DFT results

Tl3Fe2Br8 in P1 was studied in r²SCAN+U+rVV10, where its ΔE to next VB (same spin) equals 0.49 eV.
Within r²SCAN, Ag5Ca6Ir in Cmmm, no. 65 is found to have a C44 of 24.7 GPa, a C55 of 23.5 GPa and a C66 of 7.7 GPa.
Within r²SCAN, As2CoTi3Zr3 in P-62m, no. 189 is found to have a computed band-gap energy of 0.00 eV.
Cd2O6Tl2U in C2/m, no. 12 was studied in r²SCAN shifted to the HSE06 gap, where its energy at which direct absorption first reaches 1 per micrometre equals 3.13 eV, its computed absorption onset relative to the band gap equals 0.40 eV, its energy at which direct absorption first reaches 10 per micrometre equals 3.96 eV, its direct absorption coefficient at 589 nm equals 0.00 per μm and its theoretical maximum power conversion efficiency of a 0.5 μm thick solar cell from direct absorption equals 2.7 %.
MgMn2S4 in P2/m was studied in r²SCAN, where its ⟨q_Bader⟩(Mg) equals 1.69 e, its ⟨q_Bader⟩(Mn) equals 1.33 e and its ⟨q_Bader⟩(S) equals -1.09 e.
Within r²SCAN+rVV10 shifted to the HSE06 gap, C16H12F4N2 in P21/c is found to have an energy at which direct absorption first reaches 1 per micrometre of 4.24 eV, a computed absorption onset relative to the band gap of 0.01 eV, an energy at which direct absorption first reaches 10 per micrometre of 4.24 eV, a direct absorption coefficient at 589 nm of 0.00 per μm and a theoretical maximum power conversion efficiency of a 0.5 μm thick solar cell from direct absorption of 0.0 %.
Within HSE, perovskite O3RuY is found to have a magnitude of the largest Ru magnetic moment within atomic spheres of 0.62 μ_B. In the lab, it shows an ordered moment of 0.33 μB (for Ru, 1.7 K, neutron powder diffraction).
Ba2S5Sn in P21/c, no. 14 was studied in r²SCAN+rVV10, where its m*h,b equals 4.2 mₑ, its hole eff. mass (11° from [10−1]) equals 6.9 mₑ and its hole eff. mass (8° from [101]) equals 9.3 mₑ.
La2Co2In in Cmmm was studied in r²SCAN, where its ρλ along the worst axis equals 53.6 ×10⁻¹⁶ Ω m².
Within r²SCAN+rVV10 shifted to the HSE06 gap, ErNa2Se4Y in P2/m, no. 10 is found to have a n(0) of 2.36, an ε_inf of 5.56, an index of refraction at 589 nm of 2.51, a Δn (long-wavelength limit) of 0.125, a 589 nm birefringence of 0.170 and an energy at which direct absorption first reaches 1 per micrometre of 3.64 eV.
Sr2MgNi3As4 in P-4m2 was studied in r²SCAN, where its DOS(EF) equals 0.40 per eV per atom.
Br3InRb in P-3, no. 147 was studied in r²SCAN+rVV10, where its ⟨q_Bader⟩(Rb) equals 0.86 e, its ⟨q_Bader⟩(In) equals 1.07 e and its ⟨q_Bader⟩(Br) equals -0.64 e.